Relaxed structures from a DFT study of Sn on Se's site in As2Se3 (P21/c)

They can include metastable forms and reference structures, such as a clean host or a free molecule. Learned potentials proposed many of the starting structures, and made any amorphous part.

A periodic cell (As24Se35Sn, charge +1, atomic moments summing to 0.6 μB), relaxed in r2SCAN+rVV10:
60
Lattice="0 9.9959 0 0.1042 0 12.0943 12.9675 0 0.0064" pbc="T T T"
As 3.845 6.688 0.099
As 12.489 6.675 0.216
As 8.144 6.759 0.156
Se 8.785 8.846 1.111
Se 0.274 8.748 1.211
Se 10.519 2.098 1.448
Se 4.125 8.747 1.38
Se 1.879 1.997 1.462
Se 6.254 1.984 1.456
Se 2.343 5.754 1.817
Se 6.56 5.954 1.848
Se 10.904 5.941 1.901
As 1.96 7.952 2.725
As 10.322 8.097 2.828
As 6.017 8.036 2.904
As 9.062 3.107 3.121
As 0.486 3.031 3.18
As 4.806 2.975 3.161
Se 4.247 0.863 4.199
Se 12.761 0.946 4.181
Se 8.581 0.993 4.157
Se 8.861 7.13 4.515
Se 4.685 7.007 4.623
Se 6.333 3.809 4.846
Se 10.655 3.908 4.837
Se 2.066 3.774 4.858
Se 0.105 6.878 4.871
As 2.701 1.717 5.901
As 7.053 1.785 5.891
As 11.27 1.819 5.896
As 10.258 8.401 6.109
As 1.638 8.21 6.19
As 6.076 8.284 6.214
Sn 11.39 6.036 6.938
Se 2.428 6.186 7.235
Se 6.713 6.192 7.204
Se 4.111 2.921 7.507
Se 8.432 3.023 7.501
Se 12.771 2.98 7.49
Se 4.534 9.086 7.908
Se 8.815 9.114 7.885
Se 0.236 9.044 7.988
As 4.014 6.944 8.886
As 8.251 6.992 8.878
As 12.888 6.913 9.09
As 7.046 1.977 9.217
As 11.341 1.98 9.232
As 2.734 1.91 9.253
Se 2.158 4.04 10.231
Se 6.453 4.091 10.216
Se 10.82 4.128 10.199
Se 11.243 7.834 10.636
Se 6.836 7.937 10.636
Se 2.612 7.963 10.628
Se 4.316 1.151 10.932
Se 8.646 1.219 10.869
Se 12.886 1.155 10.906
As 0.604 3.205 11.926
As 4.965 3.216 11.94
As 9.254 3.291 11.893
